First-principles data

Ta8Nb2Ge5 in C2/m | r2SCAN+rVV10 (remark: doubtful: the cells may differ in a second way, such as a distortion that only some of them made, so their differences needn't come from the stated change) | D(E) averaged from about 0.4 eV below to about 0.4 eV above EF 0.428 states/eV per atom
hexagonal aluminum nitride (AlN) in No. 194, initially P63/mmc | GGA-PBEsol | total energy per atom referenced to the wurtzite (B4) structure 674.5 meV/atom
brunogeierite (Fe2GeO4), in the ferromagnetic phase | GGA-PBEsol | D(E) averaged from about 0.4 eV below to about 0.4 eV above EF 0.459 states/eV per atom | spin polarisation near the Fermi level -98.92 % | largest on-site spin moment 3.560 Bohr magnetons; vs experimental value: Fe2GeO4 (Fd-3m): ordered moment = 3 μB (for Fe, give or take 0.1, in a non-coplanar order with six propagation vectors, by neutron diffraction, on a single crystal)
hexagonal CdPbSc4 in No. 187, +1% strain applied along the [1-100] axis | LDA | D(E) averaged from about 0.2 eV below to about 0.2 eV above EF 1.413 states/eV per atom
tetragonal potassium hexachlorostannate in No. 128 | GGA-PBE | calculated bandgap 2.70 eV
tetragonal HfO6RuSr2 in No. 87 | optB88-vdW | D(E) averaged from about 0.2 eV below to about 0.2 eV above EF 0.277 states/eV per atom | spin polarisation near the Fermi level -95.16 % | largest on-site spin moment 1.383 Bohr magnetons
rhombohedral Al2LaO6Y in No. 155 | AM05 | calculated minimum vertical band gap 4.552 eV
monoclinic ordered In0.25Ga0.25Al0.5P in No. 6, +6.75% [001]/[100] shear strain | PBE0@PBE | calculated minimum vertical band gap 2.821 eV
trigonal AsBi2ClSc2 in No. 156 | r2SCAN+rVV10 | volume per atom 26.3 Å^3/atom
defect chalcopyrite ZnGa2Te4 in I-4 | LDA | volume per atom 28.4 Å^3/atom
hexagonal Pt2Si3 in No. 194, -1.6% biaxial strain parallel to (0001) | GGA-PBE | calculated bandgap 0.00 eV
hexagonal nickel dioxide (NiO2) in No. 194 | PBE+D3(BJ) | volume per atom 10.9 Å^3/atom
monoclinic ordered GeS0.25Se0.75 in No. 6, -2.25% strain applied along the [010] axis | HSE06@PBE (remark: doubtful: the step to a band edge, which was taken from another method's bands, may not hold here) | calculated bandgap 1.30 eV; vs experimental value: GeS0.25Se0.75 (alloy, Pnma): band gap = 1.27 eV (nanostructure, diffuse reflectance)
skutterudite Os4P12Pr | MACE-MPA-0 (machine-learned potential) | volume per atom 15.7 Å^3/atom
hexagonal Co6TaW in No. 187 | GGA-PBE | D(E) averaged from about 0.2 eV below to about 0.2 eV above EF 0.878 states/eV per atom | spin polarisation near the Fermi level 13.56 % | largest on-site spin moment 0.348 Bohr magnetons
K2O in Fm-3m | PET-MAD-S 1.6 (machine-learned potential) | G_VRH 15.70 GPa | modulus of elasticity (Hill average) 39.96 GPa | elastic constant C11 68.62 GPa | elastic constant C12 9.57 GPa | elastic constant C44 10.00 GPa
monoclinic ordered GaP0.5As0.25Sb0.25 in No. 8 | MACE-MPA-0 (machine-learned potential) | Debye characteristic temperature from elastic data 303.0 K
cubic CLa3Sc in No. 221 | GGA-PBEsol | D(E) averaged from about 0.2 eV below to about 0.2 eV above EF 1.608 states/eV per atom
trigonal ordered Mg0.25Zn0.75O in No. 156, -0.5% biaxial strain parallel to (0001) | PET-OMat-S (machine-learned potential) | E_strain 0.422 meV/atom | ⟨σ∥⟩ (tension positive) -1.054 GPa
tetragonal LaNaO4V in No. 107 | GGA-PBE | ΔHf -2.66 eV atom⁻¹
LaAgOSe in I41md | GGA-PBEsol | calculated bandgap 0.65 eV
hcp nickel in No. 194, nonmagnetic calculation | GGA-PBE | energy with respect to the ferromagnetically initialized state 58.27 meV per Ni atom
AlB3N4 in Imm2 | PBE+D3(BJ) (remark: doubtful) | hole effective mass (harmonic mean over directions) 1.128 mₑ
tetragonal Mg2O2SbSc in No. 139, P = 4 GPa | PW91 | volume per atom 14.7 Å^3/atom
monoclinic ordered PdNiGe0.5Si1.5 in No. 6 | GGA-PBEsol | D(E) averaged from about 0.2 eV below to about 0.2 eV above EF 0.342 states/eV per atom
rhombohedral ordered ScAl0.5Ga0.5O3 in No. 146, -1.2% biaxial strain parallel to (0001) | SevenNet-l3i5 (machine-learned potential) | volume per atom 10.4 Å^3/atom
orthorhombic ordered Hf0.25Zr0.75N in No. 65, -0.8% biaxial strain parallel to (010) | PET-OMat-S (machine-learned potential) | volume per atom 11.9 Å^3/atom
orthorhombic BaO6PbSnTi in No. 40 | HSEsol (remark: doubtful: it includes the strain energy of another functional's geometry) | energy relative to the Imm2 ordering 2.049 meV/atom
Ge3Sb2Se3Te3 in C2/m, +0.8% biaxial strain in the (001) plane | LDA | D(E) averaged from about 0.4 eV below to about 0.4 eV above EF 0.296 states/eV per atom | E_strain 1.185 meV/atom | ⟨σ∥⟩ (tension positive) 0.863 GPa
cubic AgCl6GaK2 in No. 225, -1.5% biaxial strain parallel to (111) | GGA-PBEsol | lattice parameter a 9.948 angstrom | calculated density 3.163 g cm⁻³ | mean distance to the closest neighbouring atom 2.615 angstrom | shortest bond length from Cl to its first coordination sphere 2.371 angstrom | distance from chlorine to the furthest atom in its first coordination sphere 2.603 angstrom | εzz (z normal to the (111) plane) 2.014 %
SrYCoO4 in Cmcm, Amm2 order with 78% unlike pairs | MACE-MPA-0 (machine-learned potential) | maximum zone-centre vibrational frequency of the computational cell 463.3 cm-1 | energy relative to the I4mm ordering 22.44 meV/atom
monoclinic ordered W0.25Mo0.75N in No. 10 | GGA-PBEsol | volume per atom 9.8 Å^3/atom